First-principles data

compound & symmetry & case & theory & result & measured \\
\hline
orthorhombic Li₂Sr₃B₂₆ & #65 & compare: mixture & PBEsol & GGA-PBEsol atomic volume 9.65 Å3/atom; formation energy calculated with the PBEsol functional -0.325 eV per atom & - \\
monoclinic Hf₁₅Ti₄₇TaSi & #6 & compare: mixture & PBEsol & GGA-PBEsol atomic volume 17.81 Å3/atom; formation energy calculated with the PBEsol functional 0.010 eV per atom & - \\
trigonal ZrRh₃Au₂ & #164 & compare: mixture & PBEsol & GGA-PBEsol atomic volume 15.61 Å3/atom; formation energy calculated with the PBEsol functional -0.437 eV per atom & - \\
monoclinic Ta₃WSe₈ & #8 & compare: mixture & PBEsol & GGA-PBEsol atomic volume 21.23 Å3/atom; formation energy calculated with the PBEsol functional -0.776 eV per atom; largest atomic magnetic moment calculated with the PBEsol functional 0.11 μB & - \\
tetragonal copper(I) vanadate & #121 & compare: mixture & PBEsol & GGA-PBEsol atomic volume 11.26 Å3/atom; formation energy calculated with the PBEsol functional -1.205 eV per atom & - \\
trigonal Cs₄Zr₁₂C₉O₆ & #147 & compare: mixture & PBEsol & GGA-PBEsol atomic volume 25.39 Å3/atom; formation energy calculated with the PBEsol functional -1.536 eV per atom & - \\
cubic MgNi₂Ga & #225 & compare: mixture & PBEsol & GGA-PBEsol atomic volume 12.45 Å3/atom; formation energy calculated with the PBEsol functional -0.333 eV per atom & - \\
orthorhombic Re₂₃OsAl₂₄Si₂₄ & #38 & compare: mixture & PBEsol & GGA-PBEsol atomic volume 13.40 Å3/atom; formation energy calculated with the PBEsol functional -0.472 eV per atom & - \\
orthorhombic BeAl₂SiO₆ & #33 & compare: mixture & PBEsol & GGA-PBEsol atomic volume 8.13 Å3/atom; formation energy calculated with the PBEsol functional -2.952 eV per atom & - \\
cubic ThIr₂ & #227 & compare: mixture & PBEsol & GGA-PBEsol atomic volume 18.42 Å3/atom; formation energy calculated with the PBEsol functional -0.795 eV per atom & volume = 18.73 Å³/atom (diffraction), formation enthalpy = -234 kJ/mol (give or take 0.035, by high-temperature direct synthesis calorimetry) \\